Simulation summary

formula  symmetry  case  measured  method  remark  result
SeO₂ (selenious anhydride)  Pmc2₁  at p = 1 GPa  SeO2 (P42/mbc) at ambient pressure: volume 14.65 Å³/atom (173 K, diffraction)  HSE06+D3  -  V/N 14.2 A^3/atom
Pt₅Zn₃  Cmmm  under uniaxial strain of +2% in the [001] direction  -  r²SCAN  -  density of states within about 0.2 eV of the Fermi energy 0.491 states/eV per atom; total energy per atom referenced to zero strain 2.300 meV/atom; tension-positive uniaxial stress 2.762 GPa
WGa₁₂  Im3̄  -  -  r²SCAN  doubtful  bulk modulus B0 88 GPa
VPdAu  Pmmm  -  -  HSE06  -  theoretical band gap 0.00 eV
BaLaCuS₃  Cmcm  -  -  PBEsol  -  theoretical band gap 1.22 eV
chalcopyrite AgGaSe2  I-42d  +3.38% shear strain between [001] and [110]  -  HSE06  doubtful: two programs disagree under PBEsol  Im(ñ) at 589 nm 0.214
pyrite-type iridium(IV) oxide  -  -  IrO2 (P42/mnm): volume 10.68 Å³/atom (diffraction)  revTPSS  -  V/N 9.8 A^3/atom
HfZrS₃Te  P3m1  -  -  rev-vdW-DF2  -  density of states within about 0.2 eV of the Fermi energy 0.270 states/eV per atom
BaSrMg₂Si₂  P4mm  under uniaxial strain of -3.6% in the [100] direction  -  HSE06  -  density of states within about 0.2 eV of the Fermi energy 0.040 states/eV per atom
CaLa₃Au₂Si₂  P1  -  -  r²SCAN  -  density ρ 7.001 g/cm^3; mean nearest-neighbour (NN) spacing 2.965 Å; cell parameter a 7.544 Å; unit cell dimension b 7.547 Å; cell parameter along the c axis 8.482 Å; mean bond length between the Au site and its 2 nearest neighbours 2.830 Å
LaMoO4  I41/a  -  -  BEEF-vdW  doubtful: it includes the strain energy of another functional's geometry  E_f -2.73 eV per atom
Gd₂Pd₆In  P3̄m1  -  -  r²SCAN  -  V/N 19.0 A^3/atom
K₂GeBr₄  I4/mmm  -  -  MS0  -  direction-averaged hole mass mh (harmonic mean) 0.154 mₑ
body-centered cubic wolfram  -  ε = -2.25% along [111], all other strain components zero  -  HSE06  -  density of states within about 0.2 eV of the Fermi energy 0.282 states/eV per atom; average Fermi velocity 10.39 10⁵ m/s
Au7Ag2In2  C2/m  +0.5% uniaxial strain along [001]  -  TM  -  density of states within about 0.4 eV of the Fermi energy 0.298 states/eV per atom
NpTeO5  -  sheet  -  PBEsol  -  ionization energy 5.57 eV
Y₂LaScS₆  C2/m  -  -  SevenNet-0 (machine-learned potential)  -  bulk modulus B0 63 GPa
V4Co4SiGe3  P-43m  -  -  PBEsol  -  E_f -0.49 eV per atom
NiCu₁₀Al₃  P3m1  at p = 16 GPa  -  PBEsol  doubtful  density of states within about 0.4 eV of the Fermi energy 0.379 states/eV per atom
YFeGa  P4/nmm  -  -  r²SCAN  -  cell parameter a 4.249 Å; cell parameter along the c axis 6.249 Å; density ρ 6.312 g/cm^3; mean nearest-neighbour (NN) spacing 2.559 Å; distance from gallium to the closest atom in its first coordination shell 2.428 Å; longest Ga–X distance (X = first-shell neighbor) 2.428 Å
EuHg  R-3m  -  -  PBEsol+D3(BJ)+U  -  total magnetic moment per atom 3.70 μB/atom
hexagonal diamond elemental silicon  -  -  -  RPA@r²SCAN  -  energy difference ΔE with respect to the P43212 phase -163.7 meV/atom
Mn₂HfTeO₈  Cmmm  (001)-layered antiferromagnetic order  -  ωB97X  -  total magnetic moment per atom 0.00 μB/atom
Sr₂SeI₂  R3̄m  -  -  SevenNet-0+D3(BJ) (machine-learned potential)  -  GH 7.31 GPa; Hill-averaged Young's modulus 19.16 GPa; elastic stiffness coefficient c11 33.10 GPa; elastic stiffness coefficient c12 12.20 GPa; elastic stiffness coefficient c13 10.61 GPa; elastic stiffness coefficient c33 22.05 GPa